Calculated properties

crystal, space group, system, observed, method, remark, result
Zr16Zn15Cu, Fm-3m, -, -, r²SCAN, -, lattice constant a 13.28 Å
Fe4NiAl5, "P4/mmm, tetragonal", "point defect Pt_Ni, 1 in 4", -, GGA-PBEsol, -, lattice constant a 2.865 Å; lattice constant c 14.21 Å; mean distance from the doped site to its 8 nearest neighbours 2.562 Å; change in volume per atom 1.152 %
wurtzite InSb, -, "point defect Br_Sb, 1 in 24", -, GGA-PBEsol, -, lattice constant a 4.623 Å; lattice constant c 7.554 Å; mean distance from the doped site to its 4 nearest neighbours 2.992 Å; change in volume per atom 0.873 %
alpha-MoO3, "Pnma, orthorhombic", -, "a = 3.962, b = 13.86, c = 3.697 Å (alpha, orthorhombic layered, powder, Pbnm setting, diffraction, on the paper's own axes)", rVV10, -, lattice constant a 14.11 Å; lattice constant b 3.716 Å; lattice constant c 3.944 Å
Sb2SSe2, R3m, -, -, HSE06+D3, -, lattice constant a 3.959 Å; lattice constant c 28.91 Å; density 5.503 g/cm³; mean distance to the nearest neighbour 2.762 Å; mean spacing of the layers 9.637 Å
Pu2O2S, "P-3m1, trigonal", -, "a = 3.93, c = 6.77 Å (Ce2O2S type)", GGA-PBEsol, -, lattice constant a 3.811 Å; lattice constant c 6.540 Å
GeSbTe3, -, 2D sheet, -, r²SCAN, -, lattice constant a 4.135 Å; lattice constant b 7.064 Å; height between the outermost atoms 7.290 Å
Ga3AlAs2Sb2, Cmm2, -, -, r²SCAN, -, lattice constant a 8.354 Å; lattice constant b 8.356 Å; lattice constant c 5.917 Å
Fe3Pd5, "Cmmm, orthorhombic", -, -, r²SCAN, -, lattice constant a 7.604 Å; lattice constant b 7.789 Å; lattice constant c 3.803 Å
NbPt12Zn3, "P4/mmm, tetragonal", -, -, r²SCAN, -, lattice constant a 3.924 Å; lattice constant c 15.58 Å
Na2SnF6, "P-31m, trigonal", "point defect Cl_F, 1 in 36", -, HSE, -, lattice constant a 5.540 Å; lattice constant c 4.809 Å; mean distance from the doped site to its nearest neighbour 2.361 Å; change in volume per atom 2.318 %
Ruddlesden-Popper Sr2TiO4, "I4/mmm, tetragonal", -, "a = 3.886, c = 12.597 Å (K2NiF4 type)", GGA-PBEsol, -, lattice constant a 3.876 Å; lattice constant c 12.52 Å
Rh2Ni, "P-3m1, trigonal", -, -, GGA-PBEsol, -, lattice constant a 2.636 Å; lattice constant c 12.60 Å; density 11.59 g/cm³; mean distance to the nearest neighbour 2.545 Å; shortest distance between two atoms 2.441 Å
Sn4As3S, Cmmm, -, -, r²SCAN, -, lattice constant a 8.097 Å; lattice constant b 11.55 Å; lattice constant c 4.073 Å
Ta3NiS6, "P6_322, hexagonal", "point defect Sn_Ni, 1 in 4", -, GGA-PBEsol, -, lattice constant a 5.712 Å; lattice constant c 12.38 Å; mean distance from the doped site to its 6 nearest neighbours 2.822 Å; change in volume per atom 6.265 %
Mg4Sn3Ge3O16, "P3m1, trigonal", -, -, r²SCAN, -, lattice constant a 6.000 Å; lattice constant c 9.359 Å
PbBi3Fe3TiO12, P1, -, -, HSE, not the ground state, lattice constant a 5.348 Å; lattice constant b 6.084 Å; lattice constant c 9.555 Å
SnGe11, "R3, rhombohedral", "point defect N_Ge (site 2 of 7), 1 in 44", -, r²SCAN, -, lattice constant a 6.965 Å; lattice constant c 19.93 Å; mean distance from the doped site to its 4 nearest neighbours 2.143 Å; change in volume per atom -2.148 %
monoclinic Pb2CoTeO6, "C2/m, monoclinic", "point defect Ni_Co, 1 in 4", -, r²SCAN, -, lattice constant a 9.724 Å; lattice constant b 5.661 Å; lattice constant c 5.753 Å; mean distance from the doped site to its 6 nearest neighbours 2.101 Å; change in volume per atom -0.372 %
chalcopyrite CdSiAs2, "I-42d, tetragonal", -, "a = 5.884, c = 10.882 Å (chalcopyrite, 298 K), density = 5.12 g/cm³ (chalcopyrite, X-ray density, X-ray diffraction)", HSE, -, lattice constant a 8.365 Å; lattice constant b 8.364 Å; lattice constant c 10.95 Å; density 5.037 g/cm³; mean distance to the nearest neighbour 2.435 Å; mean distance from Cd to its 4 nearest neighbours 2.651 Å
Au7In6Sb2, P-3m1, -, -, r²SCAN, -, lattice constant a 4.581 Å; lattice constant c 19.19 Å; density 11.01 g/cm³; mean distance to the nearest neighbour 2.805 Å; shortest distance between two atoms 2.750 Å
Bi2O2Se, I4/mmm, "Ru substituting for Bi, 6.25% Ru", -, r²SCAN, -, lattice constant a 3.880 Å; lattice constant c 12.27 Å; mean distance from the doped site to its 4 nearest neighbours 2.299 Å; change in volume per atom -0.817 %
RbKMg2Bi2, "P4mm, tetragonal", -, -, r²SCAN, -, lattice constant a 4.939 Å; lattice constant c 8.595 Å
MoIrSi, "Pnma, orthorhombic", "point defect Ga_Si, 1 in 8", -, r²SCAN, -, lattice constant a 6.292 Å; lattice constant b 3.819 Å; lattice constant c 7.111 Å; mean distance from the doped site to its 9 nearest neighbours 2.584 Å; change in volume per atom 0.877 %
pyrite-type PdN2, "Pa-3, cubic", "point defect Co_Pd, 1 in 16", -, r²SCAN, -, lattice constant a 4.952 Å; mean distance from the doped site to its 6 nearest neighbours 2.046 Å; change in volume per atom -3.835 %
Ir3Si, "I4/mcm, tetragonal", "point defect Cd_Ir (12-fold site), 4.17% Cd", -, r²SCAN, -, lattice constant a 5.279 Å; lattice constant c 7.961 Å; mean distance from the doped site to its 12 nearest neighbours 2.779 Å; change in volume per atom 1.134 %
Pt4Pd3Al, Fmmm, -, -, r²SCAN, -, lattice constant a 5.506 Å; lattice constant b 5.531 Å; lattice constant c 15.60 Å; density 15.75 g/cm³; mean distance to the nearest neighbour 2.722 Å; mean distance from Pt to its 12 nearest neighbours 2.759 Å
Au9Ga2Bi, "P6/mmm, hexagonal", "point defect Si_Ga, 1 in 6", -, r²SCAN, -, lattice constant a 8.816 Å; lattice constant c 3.308 Å; mean distance from the doped site to its 9 nearest neighbours 2.702 Å; change in volume per atom -0.263 %
ordered PdIn0.5Ga0.5, "P6_3/mmc, hexagonal", "point defect Sn_In, 1 in 8", -, r²SCAN, -, lattice constant a 4.188 Å; lattice constant c 9.020 Å; mean distance from the doped site to its 14 nearest neighbours 3.068 Å; change in volume per atom -0.068 %
ordered Ba0.5Ca1.5Ge, "Pmc2_1, orthorhombic", -, -, HSE, -, lattice constant a 4.982 Å; lattice constant b 9.161 Å; lattice constant c 8.196 Å; density 3.577 g/cm³; mean distance to the nearest neighbour 3.103 Å; shortest distance between two atoms 2.993 Å
Cs2LiSb, "Cmcm, orthorhombic", -, -, r²SCAN, -, lattice constant a 11.73 Å; lattice constant b 8.860 Å; lattice constant c 6.769 Å
InAlSe3, "Cmc2_1, orthorhombic", -, -, r²SCAN+D3(BJ), -, lattice constant a 3.926 Å; lattice constant b 20.29 Å; lattice constant c 6.431 Å